Simulation summary

compound; symmetry; system; lab value; theory; result
beryllium chloride; P-3m1; -1.6% uniaxial strain along [1-100]; -; HSE06@PBE; calculated direct band gap 7.685 eV
Ge2Bi2Te5; Cm; -; Ge2Bi2Te5 (P-3m1): formation enthalpy -210 kJ/mol (powder, 298 K, EMF of concentration cells); DFT (PBE); ΔHf -0.11 eV/atom
In3GaSbAs3; Pmm2; -; -; PBE+D3; calculated E_gap 0.00 eV
SnCdSe2; -; sheet; -; DFT (r2SCAN); orientationally averaged effective hole mass (harmonic average) 0.663 m0